DFT results

We ran r2SCAN on Hf3NbC2Si2 in P3m1, no. 156 (uniaxial strain ε = +4.5% along [1-100]) and found that its mean atomic volume is 15.3 Å³/atom.

When CrHfCN in R3m, no. 160 is calculated with PBEsol (remark: not the ground state), the mean atomic volume is 10.2 Å³/atom.

We ran PBEsol on InAl5P2Sb4 in Cm, no. 8 and found that its mean atomic volume is 26.9 Å³/atom.

When CaCuZnGe2 in I-4m2, no. 119 is calculated with HSE06, the mean atomic volume is 18.4 Å³/atom.

We ran MACE-MPA-0 (machine-learned potential) on YScIn2N4 in R3m, no. 160 ((0001) biaxial strain, ε = +1%) and found that its mean atomic volume is 13.3 Å³/atom.

When HfSeTe in P2_1/m, no. 11 is calculated with r2SCAN+D3(BJ), the mean atomic volume is 28.5 Å³/atom.

When YNbO4 in P-4m2 is calculated with r2SCAN, the mean atomic volume is 11.5 Å³/atom. In the lab, YNbO4 (C2/c) shows a volume of 12.36 Å³/atom (diffraction).

We ran SevenNet-l3i5 (machine-learned potential) on Co3FePdNi3 in P4mm and found that its mean atomic volume is 11.8 Å³/atom.

We ran MACE-MPA-0 (machine-learned potential) on In2Ga3P5 in Imm2 (-1.6% biaxial strain in the (100) plane) and found that its mean atomic volume is 22.7 Å³/atom.

When AcFeO6Br in P312, no. 149 is calculated with r2SCAN, the mean atomic volume is 13.7 Å³/atom.

When C10H6F6N2O2 in P-1, no. 2 is calculated with rVV10, the mean atomic volume is 9.9 Å³/atom. As measured, it has a volume of 10.64 Å³/atom (294 K, diffraction).

When FeAl in Pnma, no. 62 is calculated with PBEsol, the mean atomic volume is 12.4 Å³/atom. When FeAl (Pm-3m) is measured, the volume is 12.32 Å³/atom (diffraction).